[DFT (r2SCAN)] monoclinic intermetallic Ta2CrTiMn2 (C2/m), on the lattice of Ta2CrMn2Co: lowest Γ-point phonon frequency excluding acoustic modes (imaginary reported as negative) = 162.3 1/cm
[hybrid DFT (HSE06)] cubic strontium scandium gold oxide Sr2ScAuO6 (Fm-3m), on the lattice of Ba2ScAuO6: theoretical band gap = 3.11 eV
[DFT (r2SCAN)] orthorhombic tin lead silicide Sn3PbSi2 (Imm2), +3.6% biaxial strain in the (100) plane, other dimensions held: mean density of states in a window of roughly ±0.2 eV centred on E_F = 0.120 states/eV per atom, strain-induced change in total energy = 26.89 meV per atom, half-trace of the in-plane stress tensor (compression negative) = 3.522 GPa
[DFT-PBEsol] trigonal tin germanide SnGe5 (P3m1), at 1.5 GPa: cell volume per atom = 24.2 Å^3/atom
[mBJ] TiSiC2 (P-4m2), -2% uniaxial strain along [001]: theoretical E_g^dir = 1.107 eV
[DFT-PBEsol] tetragonal RuSrO3 (I4/mcm), -1% biaxial strain in the (110) plane: cell volume per atom = 11.7 Å^3/atom; vs measured: unstrained RuSrO3 (Pnma): volume = 12.08 Å³/atom (diffraction)
[DFT (r2SCAN)] Ba2GaNbO6 (Fm-3m), -1.5% biaxial strain in the (111) plane: cell volume per atom = 12.8 Å^3/atom
[DFT (r2SCAN)] CaMg3Se4 (Cm), -1.2% uniaxial strain along [010]: cell volume per atom = 28.3 Å^3/atom